Calculated properties

We ran vdW-DF-cx on NaLiFe2F6 in Amm2 (magnetic moments reversed on every other (100) plane) and found that its maximum site-projected spin moment is 3.640 Bohr magnetons and its energy difference E − E(FM start) is -20.34 meV per Fe atom.

When YFeF6 in P42/m is calculated with PBE+U, the maximum site-projected spin moment is 4.450 Bohr magnetons.

We ran PBE+D3(BJ) on VNb3S4Se4 in P-3m1 (+1% biaxial strain in the (0001) plane) (remark: doubtful) and found that its maximum site-projected spin moment is 0.713 Bohr magnetons.

When spinel MgCr2S4 (at p = 5 GPa) is calculated with DFT (LDA), the maximum site-projected spin moment is 2.741 Bohr magnetons.

We ran DFT-PBE on Ba2PbMoO6 in P4/mmm (remark: doubtful) and found that its maximum site-projected spin moment is 0.250 Bohr magnetons.

When double perovskite Sr2CuWO6 is calculated with DFT-PBE, the maximum site-projected spin moment is 0.584 Bohr magnetons. As measured, Sr2CuWO6 (I4/m) has an ordered moment of 0.57 μB (for Cu, 3 K, high-flux neutron powder diffraction).

When Ba3NiAgHg9 in Pmm2 is calculated with DFT-PBE, the maximum site-projected spin moment is 0.000 Bohr magnetons.

When Nd2MnO4 in I4/mmm is calculated with DFT (r2SCAN) (remark: doubtful: differences from other cells or methods may come from unequal k-meshes, smearings or other settings), the maximum site-projected spin moment is 3.587 Bohr magnetons.

We ran PBE+U on Cd2MnB2O6 in P-1 and found that its maximum site-projected spin moment is 4.640 Bohr magnetons.

We ran DFT-PBE on NaFeO2 in C2/m (+0.75% (001) biaxial strain) and found that its maximum site-projected spin moment is 3.808 Bohr magnetons, its total energy per atom referenced to zero strain is 0.906 meV atom⁻¹ and its average in-plane normal stress (+ tensile, − compressive) is 2.049 GPa. In the lab, unstrained NaFeO2 (β, Pna21) shows an ordered moment of 4.2 μB (for Fe, 290 K).

When Li3Ni3VO8 in R-3m is calculated with DFT (r2SCAN), the maximum site-projected spin moment is 1.230 Bohr magnetons.

When TlMn3Fe4O12 in C2/m is calculated with DFT (r2SCAN), the maximum site-projected spin moment is 4.060 Bohr magnetons.

We ran PBE+U on Co2MnMoO8 in C2/m and found that its maximum site-projected spin moment is 3.020 Bohr magnetons.

When Gd2CoMnO6 in P2_1/c is calculated with PBE+U, the maximum site-projected spin moment is 6.850 Bohr magnetons.

We ran PBE+U on InFe2GaO5 in C2/c and found that its maximum site-projected spin moment is 3.730 Bohr magnetons.

We ran DFT (LDA) on NiAs-type MnSe (-2% (0001) biaxial strain) and found that its maximum site-projected spin moment is 3.832 Bohr magnetons, its total energy per atom referenced to zero strain is 5.069 meV atom⁻¹ and its average in-plane normal stress (+ tensile, − compressive) is -2.401 GPa.

We ran AM05+U on CoNi2WO6 in R3 and found that its maximum site-projected spin moment is 2.722 Bohr magnetons.

We ran DFT-PBE on K2MgNi4Ge3 in I4/mmm and found that its maximum site-projected spin moment is 0.000 Bohr magnetons.

When ScAu2FeO4 in C2/m (-1% (001) biaxial strain) is calculated with DFT (r2SCAN), the maximum site-projected spin moment is 4.050 Bohr magnetons, the total energy per atom referenced to zero strain is 2.166 meV atom⁻¹ and the average in-plane normal stress (+ tensile, − compressive) is -2.402 GPa.

We ran DFT (r2SCAN) on PtV2O6 in Cmmm and found that its maximum site-projected spin moment is 0.000 Bohr magnetons.

We ran HSEsol on RuNbO4 in Cmmm (+1.6% uniaxial deformation along [100]) and found that its maximum site-projected spin moment is 0.740 Bohr magnetons.

We ran DFT (r2SCAN) on CuMnF4 in Cmmm and found that its maximum site-projected spin moment is 4.520 Bohr magnetons.

When NiSnI6 in R3 is calculated with rev-vdW-DF2, the maximum site-projected spin moment is 1.167 Bohr magnetons.

When HfW2VO8 in P-4m2 is calculated with hybrid DFT (HSE06), the maximum site-projected spin moment is 2.068 Bohr magnetons.

We ran DFT-PBEsol on Mn2O3 in Ia-3 and found that its maximum site-projected spin moment is 3.278 Bohr magnetons. Experiment gives Mn2O3 (Pbca) an ordered moment of 3.1 μB (for Mn, 2 K, neutron powder diffraction).

We ran hybrid DFT (HSE06) on Sr2TiRuO6 in I4/m (+2.4% (001) biaxial strain) and found that its maximum site-projected spin moment is 1.494 Bohr magnetons.

We ran PBE+U on LaFeO3 in Pm-3m and found that its maximum site-projected spin moment is 4.356 Bohr magnetons. As measured, LaFeO3 (orthorhombic perovskite, Pnma) has an ordered moment of 4.6 μB (for Fe).

When CaCo3Ge4O12 in C2 is calculated with DFT (r2SCAN), the maximum site-projected spin moment is 2.720 Bohr magnetons.

When Li2CoNiO4 in Imma is calculated with PBE+U, the maximum site-projected spin moment is 1.470 Bohr magnetons.

We ran DFT-PBE on ilmenite-type MnSnO3 (+3% (0001) biaxial strain) and found that its maximum site-projected spin moment is 4.442 Bohr magnetons, its total energy per atom referenced to zero strain is 18.61 meV atom⁻¹ and its average in-plane normal stress (+ tensile, − compressive) is 8.062 GPa.

When triclinic NiV2O6 is calculated with DFT (r2SCAN), the maximum site-projected spin moment is 1.650 Bohr magnetons.

When La4CoZnO8 in Cmmm is calculated with PBE+U, the maximum site-projected spin moment is 2.620 Bohr magnetons.